Simulation summary

Task: estimate the G0W0@r2SCAN result for orthorhombic As<sub>3</sub>LiSi<sub>2</sub> [No. 36].
Answer: least direct gap by G0W0 from r2SCAN 2.26 eV and excess of the least direct gap over the band gap by G0W0 from r2SCAN 0.32 eV

Task: estimate the G0W0@r2SCAN result for trigonal InSiTe<sub>3</sub> [No. 162].
Answer: least direct gap by G0W0 from r2SCAN 1.36 eV and excess of the least direct gap over the band gap by G0W0 from r2SCAN 0.29 eV

Q: What does G0W0@r2SCAN give for olivine-type Al<sub>2</sub>MgS<sub>4</sub>?
A: The least direct gap by G0W0 from r2SCAN is 4.84 eV and the excess of the least direct gap over the band gap by G0W0 from r2SCAN is 0.01 eV.
As measured, it has an optical gap of 4.33 eV (at 13 K, by optical absorption, on a single crystal).

Q: What does G0W0@r2SCAN give for HfPtSn [F-43m]?
A: The least direct gap by G0W0 from r2SCAN is 2.36 eV and the excess of the least direct gap over the band gap by G0W0 from r2SCAN is 1.21 eV.

Q: What does G0W0@r2SCAN give for orthorhombic HgILuS [No. 59] (start: r²SCAN)?
A: The least direct gap by G0W0 from r2SCAN is 2.97 eV and the excess of the least direct gap over the band gap by G0W0 from r2SCAN is 0.03 eV.

Task: estimate the G0W0@r2SCAN result for orthorhombic CaSnSr [No. 62] (start: r²SCAN).
Answer: least direct gap by G0W0 from r2SCAN 0.82 eV and excess of the least direct gap over the band gap by G0W0 from r2SCAN 0.00 eV

Task: estimate the G0W0@r2SCAN result for trigonal AsCsHNa [No. 156].
Answer: least direct gap by G0W0 from r2SCAN 2.52 eV and excess of the least direct gap over the band gap by G0W0 from r2SCAN 0.17 eV

Task: estimate the G0W0@r2SCAN result for cubic HfPtSi [No. 216].
Answer: least direct gap by G0W0 from r2SCAN 2.66 eV and excess of the least direct gap over the band gap by G0W0 from r2SCAN 1.08 eV

Q: What does G0W0@r2SCAN give for trigonal C<sub>2</sub>CsPdRb [No. 156] (start: r²SCAN)?
A: The least direct gap by G0W0 from r2SCAN is 2.77 eV and the excess of the least direct gap over the band gap by G0W0 from r2SCAN is 0.00 eV.

Q: What does G0W0@r2SCAN give for rhombohedral LaN [No. 160]?
A: The least direct gap by G0W0 from r2SCAN is 1.62 eV and the excess of the least direct gap over the band gap by G0W0 from r2SCAN is 0.00 eV.

Task: estimate the G0W0@r2SCAN result for monoclinic AgCl<sub>6</sub>Nb [No. 5] (start: r²SCAN).
Answer: least direct gap by G0W0 from r2SCAN 2.58 eV and excess of the least direct gap over the band gap by G0W0 from r2SCAN 0.06 eV

Task: estimate the G0W0@r2SCAN result for orthorhombic FO<sub>2</sub>RbSe [No. 40].
Answer: least direct gap by G0W0 from r2SCAN 7.00 eV and excess of the least direct gap over the band gap by G0W0 from r2SCAN 0.03 eV

Q: What does G0W0@r2SCAN give for tetragonal BaN<sub>2</sub>Zr [No. 129] (start: r²SCAN)?
A: The least direct gap by G0W0 from r2SCAN is 2.22 eV and the excess of the least direct gap over the band gap by G0W0 from r2SCAN is 0.00 eV.
When it is measured, the smallest direct gap is 1.99 eV (298 K, diffuse reflectance).

Q: What does G0W0@r2SCAN give for RbAsH2 [Pc] (start: r²SCAN)?
A: The least direct gap by G0W0 from r2SCAN is 3.99 eV and the excess of the least direct gap over the band gap by G0W0 from r2SCAN is 0.21 eV.

Q: What does G0W0@r2SCAN give for rhombohedral K<sub>4</sub>Po<sub>3</sub> [No. 166] (start: r²SCAN)?
A: The least direct gap by G0W0 from r2SCAN is 2.19 eV and the excess of the least direct gap over the band gap by G0W0 from r2SCAN is 0.00 eV.

Q: What does G0W0@r2SCAN give for P4O6S4 [I-4c2] (start: r²SCAN)?
A: The least direct gap by G0W0 from r2SCAN is 6.88 eV and the excess of the least direct gap over the band gap by G0W0 from r2SCAN is 0.00 eV.